DFT results

When the GeSiW(110) surface (I4mm, #107) (slab thickness = 11.6 Å) is calculated with revPBE (remark: doubtful: it includes the strain energy of another functional's geometry), the γ_surf is 1.87 J/m².

We ran PBE+D3(BJ) on a neutral sulfur monovacancy in Ga4SSe3 (P3m1, #156) (vs. pure elements, 32 atoms/cell) (remark: doubtful) and found that its formation energy E_f is 3.32 eV.

We ran BLYP on cadmium(II) oxide (CdO) (P4_2/mnm, #136) and found that its calculated energy gap between occupied and unoccupied states is 0.071 eV.

When CdMg3O4 (P-4m2, #115) is calculated with DFT-r2SCAN, the a-axis length is 3.301 Å and the lattice parameter c is 9.442 Å.

We ran DFT-r2SCAN on PtSiTi (Pnma, #62) and found that its formation energy per atom is -1.07 eV per atom.

We ran PBE+D3(BJ) on Te substituting for I (site 3 of 6) in CuI (P3m1) (5.56% Te) (remark: doubtful: the moment doesn't fit the electron count, so bands are partly filled on this k-mesh) and found that its net spin magnetization integrated over the cell is 0.555 μB and its max. atomic spin moment ms is 0.065 μB.

We ran DFT-PBEsol on AgCuSn (I4/mmm) and found that its mean atomic volume is 17.8 Å³/atom.

We ran DFT-PBE on HfSe8Sn3 (P2/m, #10) and found that its density of states within about 0.4 eV of the Fermi energy is 0.155 states/eV per atom.

We ran DFT-r2SCAN on a neutral arsenic antisite on the thallium site in thallium arsenic selenide (Tl3AsSe3) (R3m, #160) (vs. pure elements, 28 atoms/cell) (remark: doubtful) and found that its formation energy E_f is 2.23 eV.

When the (100) surface of titanium orthosilicate (TiSiO4) (Pmn2_1, #31) (slab thickness = 8.5 Å) is calculated with optB86b-vdW, the VBM depth below vacuum is 6.44 eV.

When a phosphorus-on-sulfur substitution in shandite Ni3S2Sn2 (P doping level: 25%) is calculated with DFT-PBE, the density of states within about 0.4 eV of the Fermi energy is 0.546 states/eV per atom.

We ran PBE+D3(BJ) on a sheet of MoReS4 (Pmma) (2 layers) and found that its energy of cleavage is 0.60 J/m².

We ran DFT-PBE on the (100) surface of α-ZrSi (Pnma) (7.0 Å film) and found that its work function Φ is 2.73 eV.

We ran DFT-PBEsol on an aluminum-on-lead substitution in Pb2SeTe (R-3m, #166) (1-in-14 replacement) (remark: doubtful) and found that its substitution energy is 0.59 eV.

We ran DFT-r2SCAN on a neutral nitrogen antisite on the aluminum site (site 3 of 3) in Al3Ga2InN6 (Pm, #6) (cell size N_atoms = 24) and found that its average outward relaxation of the first-neighbor shell around the defect is 0.121 Å and its maximum host-atom displacement Δr_max is 0.256 Å.

We ran DFT (LDA) on a substitutional phosphorus impurity in a sheet of carbon (C) (P doping level: 12.5%) (remark: doubtful) and found that its net spin magnetization integrated over the cell is 0.485 μB and its max. atomic spin moment ms is 0.058 μB.

We ran DFT-PBEsol on the CdPt3(111) surface (Pm-3m, #221) (slab thickness = 6.9 Å) and found that its γ_surf is 1.49 J/m².

When a hafnium-on-tantalum substitution in tantalum mononitride (TaN) (P-6m2, #187) (doped with 25% hafnium and biaxially strained by -2.4% in the (0001) plane) is calculated with PBE+rVV10L, the density of states within about 0.4 eV of the Fermi energy is 0.324 states/eV per atom.

We ran DFT-r2SCAN on GeN2OSi (P2_1, #4) and found that its G_Hill is 81.69 GPa, its Young's modulus (Voigt–Reuss–Hill average) is 193.9 GPa, its E_mix (ref. Si2N2O and Ge2N2O, both Cmc21) is 2.674 meV per atom, its Poisson's ratio from the Hill-averaged bulk and shear moduli is 0.186, its longitudinal wave velocity of the polycrystalline aggregate is 7.511 km s⁻¹ and its polycrystalline shear wave velocity is 4.663 km s⁻¹.

When Co3NiSi8 (C2/m, #12) is calculated with DFT-PBEsol, the a-axis length is 6.514 Å, the b is 3.761 Å and the lattice parameter c is 12.50 Å.

We ran CHGNet 0.3.0 (machine-learned potential) on the AlGaPSb(11-20) surface (P3m1, #156) (slab thickness = 8.2 Å) and found that its γ_surf is 0.28 J/m².

When the (10-11) surface of tantalum hemicarbide (Ta2C) (R-3m, #166) (slab thickness = 13.2 Å) is calculated with DFT-PBEsol (remark: doubtful: the cells may differ in a second way, such as a distortion that only some of them made, so their differences needn't come from the stated change), the work function Φ is 4.27 eV.

When a 2D form of MoNbSe4 (Cm, #8) (3-layer-thick film) is calculated with PBE+D3(BJ), the work function Φ is 5.52 eV.

When wurtzite cadmium telluride is calculated with PET-OMat-S+D3(BJ) (machine-learned potential), the mean atomic volume is 34.7 Å³/atom. Experiment gives CdTe (F-43m) a volume of 34.01 Å³/atom (diffraction).